CuSn (space group Cmcm, no. 63) by PET-OMat-S (machine-learned potential) -> mean atomic volume 19 Å³/atom; vs measured: CuSn (P63/mmc): volume 19.33 Å³/atom (diffraction)